Simulation summary

According to HSE, GaAgTe4 in P2/m, monoclinic (pressure: 1 GPa) (remark: without LO-TO splitting) has a top optical phonon of 191 cm⁻¹.

At the PBEsol+DMFT level, Mn2Ru4Al3In3 in I4/mmm, tetragonal shows a largest lasting moment of a d shell in the paramagnet of 3.337 μB and a largest instantaneous moment of a d shell of 3.514 μB.

According to SOGGA11, SrZn2P2 in I4/mmm, tetragonal has a calculated band gap of 0.37 eV. When SrZn2P2 (P-3m1) is measured, the band gap is 1.7 eV (powder, diffuse reflectance).

According to r²SCAN, Na2SnZrSe4 in P2/m, monoclinic (remark: without LO-TO splitting) has a top optical phonon of 221 cm⁻¹.

At the GGA-PBEsol level, BeGaAlSe4 in I-4 (-1.6% biaxial strain in the (001) plane) (remark: without LO-TO splitting) shows a top optical phonon of 492 cm⁻¹.

According to r²SCAN, Sr2N2Cl in C2/c, monoclinic (-3% (001) biaxial strain, out-of-plane dimension fixed) has a density of states within about 0.2 eV of the Fermi level of 0.413 states/eV per atom, an energy relative to the unstrained cell of 13.91 meV/atom and a mean in-plane stress, positive in tension of -4.096 GPa.

At the HSE12s level, GeSi5 in I-4m2, tetragonal shows a calculated band gap of 1.08 eV.

According to r²SCAN, InAl2P2Sb in Cm (remark: without LO-TO splitting) has a top optical phonon of 435 cm⁻¹.